Q: What does r2SCAN, from the Fermi surface give for 1T-PdTe2?
A: The mean intraband plasma frequency at the r2SCAN level is 5.71 eV.
As measured, it has a plasma energy of 4.5 eV (roughly, in the basal plane, at a low temperature, from the optical conductivity's spectral weight, on a single crystal).